Calculated properties

formula  space group  case  functional  remark  result  experiment
CaLaPdCu  Amm2, #38  -  DFT-PBEsol  -  Poisson's ratio (Hill average) 0.332; longitudinal speed of sound in a polycrystal 3.689 km/s; transverse speed of sound in a polycrystal 1.849 km/s; elastic Debye temperature 215.4 K  -
B1 magnesium telluride  -  -  DFT-PBEsol  -  Poisson's ratio (Hill average) 0.230; longitudinal speed of sound in a polycrystal 4.394 km/s; transverse speed of sound in a polycrystal 2.602 km/s; elastic Debye temperature 290.6 K  -
aluminum vanadate  F-43m, #216  -  BLYP+U  -  Poisson's ratio (Hill average) 0.382; longitudinal speed of sound in a polycrystal 8.286 km/s; transverse speed of sound in a polycrystal 3.624 km/s; elastic Debye temperature 436.4 K  -
cubic distrontium silicide  Fm-3m, #225  -  DFT-PBEsol  -  Poisson's ratio (Hill average) 0.255; longitudinal speed of sound in a polycrystal 4.198 km/s; transverse speed of sound in a polycrystal 2.408 km/s; elastic Debye temperature 241.6 K  -
CsCl-type cesium iodide  -  -  DFT-r2SCAN  -  Poisson's ratio (Hill average) 0.246; longitudinal speed of sound in a polycrystal 2.247 km/s; transverse speed of sound in a polycrystal 1.304 km/s; elastic Debye temperature 117.7 K  Poisson's ratio 0.26 (CsCl type), longitudinal speed of sound 2.225 km/s (CsCl type, 286 K, Hill average from single-crystal constants, ultrasonic pulse), transverse speed of sound 1.267 km/s (CsCl structure, polycrystal, derived from elastic constants and density, VRH average), Debye temperature 128 K (CsCl structure, 0 K, calorimetric, low-temperature limit, low-temperature specific heat)
NaSrBi  F-43m, #216  -  DFT-PBEsol  -  Poisson's ratio (Hill average) 0.275; longitudinal speed of sound in a polycrystal 2.932 km/s; transverse speed of sound in a polycrystal 1.632 km/s; elastic Debye temperature 161.1 K  -
TiHfZr2  Cmmm, #65  -  DFT-PBEsol  -  Poisson's ratio (Hill average) 0.340; longitudinal speed of sound in a polycrystal 4.299 km/s; transverse speed of sound in a polycrystal 2.116 km/s; elastic Debye temperature 257.4 K  -
V3SnN  Pm-3m, #221  -  DFT-HSE06  -  Poisson's ratio (Hill average) 0.313; longitudinal speed of sound in a polycrystal 6.862 km/s; transverse speed of sound in a polycrystal 3.580 km/s; elastic Debye temperature 512.4 K  -
NbAgNi4  F-43m, #216  -  optPBE-vdW  -  Poisson's ratio (Hill average) 0.302; longitudinal speed of sound in a polycrystal 5.665 km/s; transverse speed of sound in a polycrystal 3.016 km/s; elastic Debye temperature 427.6 K  -
CoNiAl2  Cm  -  DFT-PBEsol  -  Poisson's ratio (Hill average) 0.275; longitudinal speed of sound in a polycrystal 6.986 km/s; transverse speed of sound in a polycrystal 3.890 km/s; elastic Debye temperature 567.1 K  -
beta-gallium nitride  -  under 12 GPa  DFT-PBEsol  -  Poisson's ratio (Hill average) 0.305; longitudinal speed of sound in a polycrystal 7.677 km/s; transverse speed of sound in a polycrystal 4.068 km/s; elastic Debye temperature 613.6 K  GaN (P63mc) at ambient pressure: Poisson's ratio 0.18 (single crystal, 298 K), longitudinal speed of sound 7.8 km/s (from the single-crystal elastic constants), transverse speed of sound 4.444 km/s (single crystal, average of measured single-crystal elastic constants); GaN (wurtzite, P63mc) at ambient pressure: Debye temperature 600 K
TaCu2Al  Fm-3m  -  DFT-HSE06  -  Poisson's ratio (Hill average) 0.362; longitudinal speed of sound in a polycrystal 4.861 km/s; transverse speed of sound in a polycrystal 2.260 km/s; elastic Debye temperature 314.3 K  -
TiIrGe  F-43m, #216  -  PET-OMAD-S (machine-learned potential)  -  Poisson's ratio (Hill average) 0.427; longitudinal speed of sound in a polycrystal 4.414 km/s; transverse speed of sound in a polycrystal 1.577 km/s; elastic Debye temperature 207.2 K  TiIrGe (Pnma): Debye temperature 399 K (polycrystal, calorimetric, T^3 term of low-temperature specific heat)
indium phosphate  F-43m, #216  -  vdW-DF2  -  Poisson's ratio (Hill average) 0.477; longitudinal speed of sound in a polycrystal 5.931 km/s; transverse speed of sound in a polycrystal 1.251 km/s; elastic Debye temperature 147.3 K  -
Hf3TiCN3  Pm-3m, #221  -  DFT-r2SCAN  -  Poisson's ratio (Hill average) 0.222; longitudinal speed of sound in a polycrystal 6.757 km/s; transverse speed of sound in a polycrystal 4.041 km/s; elastic Debye temperature 592.5 K  -
MgK2ZnF6  Fm-3m, #225  -  DFT-PBEsol  -  Poisson's ratio (Hill average) 0.273; longitudinal speed of sound in a polycrystal 6.001 km/s; transverse speed of sound in a polycrystal 3.353 km/s; elastic Debye temperature 472.6 K  -
HfRuRhGa  F-43m, #216  -  HISS  -  Poisson's ratio (Hill average) 0.258; longitudinal speed of sound in a polycrystal 5.701 km/s; transverse speed of sound in a polycrystal 3.257 km/s; elastic Debye temperature 437.6 K  -
CuGaBr4  I-4, #82  -  DFT-PBEsol  doubtful: two programs disagree under PBEsol  Poisson's ratio (Hill average) 0.193  -
TiMo2  Fd-3m  -  MACE-MPA-0 (machine-learned potential)  -  Poisson's ratio (Hill average) 0.344; longitudinal speed of sound in a polycrystal 6.176 km/s; transverse speed of sound in a polycrystal 3.012 km/s; elastic Debye temperature 394.2 K  -
FrCdCl3  Pm-3m, #221  -  DFT-PBEsol  -  Poisson's ratio (Hill average) 0.299; longitudinal speed of sound in a polycrystal 3.373 km/s; transverse speed of sound in a polycrystal 1.806 km/s; elastic Debye temperature 196.4 K  -
rock-salt lanthanum arsenide  -  -  DFT-PBEsol  -  Poisson's ratio (Hill average) 0.256; longitudinal speed of sound in a polycrystal 4.512 km/s; transverse speed of sound in a polycrystal 2.583 km/s; elastic Debye temperature 279.7 K  -
NiLi7  Fm-3m  -  DFT-PBEsol  -  Poisson's ratio (Hill average) 0.323  -
ScWF6  Fm-3m, #225  -  DFT-PBEsol  -  Poisson's ratio (Hill average) 0.362  -
HfFeIrGa  F-43m, #216  -  DFT-PBEsol  -  Poisson's ratio (Hill average) 0.301; longitudinal speed of sound in a polycrystal 4.972 km/s; transverse speed of sound in a polycrystal 2.655 km/s; elastic Debye temperature 363.6 K  -